Simulation summary

| Compound | Symmetry | Case | Theory | Remark | Result | lab value |
|---|---|---|---|---|---|---|
| CoSnF6 | R-3 | - | r2SCAN+U | - | mean on site force constant (Co) 204 N/m; mean on site force constant (Sn) 559 N/m; mean on site force constant (F) 138 N/m | - |
| CaTiS3 | Pnma | - | r2SCAN + spin-orbit coupling | The undoped crystal's own electrons and holes change the coefficient by 10 μV/K or more up to 10¹⁸ per cm³ at 600 K and up to 10¹⁹ at 900 K, and the second set's often at heavier doping and lower temperature too. Those values, of which some even have their sign reversed, hang on the gap, and on giving electrons and holes the same relaxation time. r2SCAN usually makes a gap too narrow. HSE06 gives these bands a gap of 1.00 eV | undoped conductivity over relaxation time (c, 300 K) 7.3e-05 ×10¹⁸ per Ω m s; undoped conductivity over relaxation time (c, 600 K) 0.040 ×10¹⁸ per Ω m s; undoped conductivity over relaxation time (c, 900 K) 0.43 ×10¹⁸ per Ω m s | - |
| K3Ba2US6 | C2/m | - | r2SCAN+rVV10 | - | rms displacement at 298 K (K, a) 0.168 Å; rms displacement at 298 K (K, b) 0.145 Å; rms displacement at 298 K (K, c) 0.149 Å; rms displacement at 298 K (Ba, a) 0.096 Å; rms displacement at 298 K (Ba, b) 0.095 Å; rms displacement at 298 K (Ba, c) 0.126 Å | - |
| Ca2ZrIr3 | P63/mmc | - | r²SCAN | - | superconducting gap 2.7 meV; gap spread 95 %; London penetration depth 90 nm; coherence length 9.0 nm; Sommerfeld coefficient with phonon enhancement 37 mJ/(K² mol of formula units); states of both spins at Fermi level 0.88 per eV per atom | - |
| Li2SnTeO6 | Pnn2 | - | r²SCAN | - | mean on site force constant (Li) 52 N/m; mean on site force constant (Sn) 437 N/m; mean on site force constant (Te) 753 N/m; mean on site force constant (O) 240 N/m | - |
| Pb3Zr2TiO9 | Cm | - | r²SCAN | - | highest mode slope 7.8 cm-1/GPa; highest mode Gruneisen parameter 1.27; least Gruneisen parameter of modes from 50 cm-1 -2.01; bulk modulus 119 GPa | - |
| Ag2CdSnSeS3 | Cm | free carriers (electrons) | HSE06 + spin-orbit coupling | - | Seebeck coefficient at 300 K (doping 1e+18 per cm³) -256 μV/K; Seebeck coefficient at 300 K (doping 1e+19 per cm³) -96 μV/K; Seebeck coefficient at 300 K (doping 1e+20 per cm³) -27 μV/K | - |
| AgAlP2S6 | C2 | - | r2SCAN+rVV10 | - | mean phonon frequency (Ag) 57 cm-1; mean phonon frequency (Al) 253 cm-1; mean phonon frequency (P) 409 cm-1; mean phonon frequency (S) 254 cm-1 | - |
| Zn8Se7S | F-43m | S 2p3/2 core level | HSE | - | binding energy from the valence band top 160.71 eV | - |
| Lu2Hf2O7 | C2/m | - | r²SCAN | - | strongest infrared line 511 cm-1; strongest infrared line's intensity 2075 km/mol; total infrared intensity 9571 km/mol; highest polar longitudinal frequency 948 cm-1 | - |
| CuGa3As2Se2 | P-4m2 | T = 600 K | r²SCAN | - | cubic forces at classical thermal displacements percent of harmonic 26; four phonon percent of heat carrying phonons scattering 20; tunnelling percent of conductivity 3 | - |
| Hf2Pd2AlSb | I-42d | - | r²SCAN | without LO-TO splitting | highest zone-center phonon frequency 297 cm-1 | - |
| spinel CoCr2O4 | - | - | r2SCAN+U | without LO-TO splitting | highest zone-center phonon frequency 686 cm-1 | highest zone-centre phonon = 688 cm⁻¹ (at 300 K, by Raman spectroscopy) |
| NbOF3 | Aem2 | at 300 K | r2SCAN+rVV10 | - | frequency below which heat is carried (50%) 89 cm-1; frequency below which heat is carried (90%) 659 cm-1 | - |
| AgAuSe | Cmcm | - | r²SCAN | - | strongest infrared line 228 cm-1; strongest infrared line's intensity 35.1 km/mol; total infrared intensity 125 km/mol; highest polar longitudinal frequency 235 cm-1 | - |
| TeOF2 | P21 | - | r²SCAN | signs depend on the cell's orientation | Pockels coefficient (r32) 12.3 pm/V; Pockels coefficient (r12) 6.12 pm/V; Pockels coefficient (r52) -3.77 pm/V; Pockels coefficient (r22) 2.39 pm/V; Pockels coefficient (r43) 2.09 pm/V; Pockels coefficient (r41) -1.16 pm/V | - |
| Nb2Ir2GaSb | I-42d | - | r²SCAN | - | largest longitudinal e 0.61 C/m²; largest longitudinal d 3.4 pC/N; largest shear d 6.1 pC/N; size of hydrostatic d 0.0 pC/N; largest longitudinal g 13.1 mV m/N; largest thickness coupling k2 0.5 % | - |
| BaTb2NiO5 | Immm | - | r2SCAN+U and HSE06 | - | highest polar longitudinal frequency 796 cm-1 | - |
| ordered Cd0.5Zn0.5SnAs2 | I-4 | valence-band holes | r2SCAN + spin-orbit coupling | The undoped crystal's own electrons and holes change the coefficient by 10 μV/K or more up to 10¹⁸ per cm³ at 300 K, up to 10¹⁹ at 600 K and up to 10²⁰ at 900 K, and the second set's often at heavier doping and lower temperature too. Those values, of which some even have their sign reversed, hang on the gap, and on giving electrons and holes the same relaxation time. r2SCAN usually makes a gap too narrow. HSE06 gives these bands a gap of 0.45 eV | Seebeck coefficient at 900 K (doping 1e+18 per cm³) -54 μV/K; Seebeck coefficient at 900 K (doping 1e+19 per cm³) 112 μV/K; Seebeck coefficient at 900 K (doping 1e+20 per cm³) 242 μV/K; Seebeck coefficient at 900 K (doping 1e+21 per cm³) 108 μV/K | - |
| Cu2InBSe4 | I-4 | T = 300 K | r²SCAN | - | frequency below which heat is carried (50%) 33 cm-1; frequency below which heat is carried (90%) 67 cm-1 | - |
| Cu2MgSnS4 | I-42m | holes | HSE06 + spin-orbit coupling | - | highest power factor over relaxation time (300 K) 18 ×10¹⁰ W/(m K² s); highest power factor over relaxation time (600 K) 49 ×10¹⁰ W/(m K² s); highest power factor over relaxation time (900 K) 80 ×10¹⁰ W/(m K² s) | - |
| GaSe2 | P-1 | valence-band holes | HSE06 + spin-orbit coupling | - | Seebeck coefficient at 600 K (doping 1e+18 per cm³) 733 μV/K; Seebeck coefficient at 600 K (doping 1e+19 per cm³) 535 μV/K; Seebeck coefficient at 600 K (doping 1e+20 per cm³) 337 μV/K; Seebeck coefficient at 600 K (doping 1e+21 per cm³) 142 μV/K | - |
| Na3DyCl6 | P21/c | - | r2SCAN+rVV10 | - | highest phonon frequency 300 cm-1; highest longitudinal phonon frequency at gamma 300 cm-1; mean phonon frequency 144 cm-1; Debye temperature of the mean phonon frequency 275 K; widest phonon gap 6 cm-1; zero point energy 26.7 meV/atom | - |
| La2MgO2Se2 | P-4m2 | at 600 K | r²SCAN | - | frequency below which heat is carried (50%) 73 cm-1; frequency below which heat is carried (90%) 345 cm-1 | - |
| KZnPO4 | Pna21 | free carriers (electrons) | r2SCAN + spin-orbit coupling | - | highest power factor over relaxation time (300 K) 3.0 ×10¹⁰ W/(m K² s); highest power factor over relaxation time (600 K) 8.1 ×10¹⁰ W/(m K² s); highest power factor over relaxation time (900 K) 15 ×10¹⁰ W/(m K² s) | - |
| MnVF4 | P21/c | - | r2SCAN+U | - | isochoric specific heat at 298 K 0.706 J/(g K) | - |
| Cu2BeSiS4 | I-42m | valence-band holes | r2SCAN + spin-orbit coupling | - | Seebeck coefficient at 600 K (doping 1e+18 per cm³) 676 μV/K; Seebeck coefficient at 600 K (doping 1e+19 per cm³) 478 μV/K; Seebeck coefficient at 600 K (doping 1e+20 per cm³) 286 μV/K; Seebeck coefficient at 600 K (doping 1e+21 per cm³) 138 μV/K | - |
| BaInAlTe4 | P4/nbm | - | r2SCAN+rVV10 | - | rms displacement along one axis at 0 K (Ba) 0.045 Å; rms displacement along one axis at 0 K (In) 0.044 Å; rms displacement along one axis at 0 K (Al) 0.056 Å; rms displacement along one axis at 0 K (Te) 0.043 Å | - |
| AlSiS3 | P-31m | - | r2SCAN+rVV10 | - | vibrational free energy (50 K) 54 meV/atom; vibrational free energy (100 K) 53 meV/atom; vibrational free energy (200 K) 43 meV/atom; vibrational free energy (298 K) 24 meV/atom; vibrational free energy (600 K) -71 meV/atom; vibrational free energy (1000 K) -254 meV/atom | - |
| Mg3Hf2ZrN6 | C2/m | free carriers (electrons) | r2SCAN + spin-orbit coupling | - | Seebeck coefficient at 600 K (doping 1e+18 per cm³) -584 μV/K; Seebeck coefficient at 600 K (doping 1e+19 per cm³) -387 μV/K; Seebeck coefficient at 600 K (doping 1e+20 per cm³) -198 μV/K; Seebeck coefficient at 600 K (doping 1e+21 per cm³) -62 μV/K | - |
| ZnNi3O7 | R-3 | - | r2SCAN+U | - | volume 10.0 Å³/atom | - |
| Zr2Sb | I4/mmm | - | r²SCAN | - | superconducting gap 0.046 meV; London penetration depth 64 nm; coherence length 1400 nm; Sommerfeld coefficient with phonon enhancement 5.9 mJ/(K² mol of formula units); states of both spins at Fermi level 0.59 per eV per atom; plasma energy 3.7 eV | - |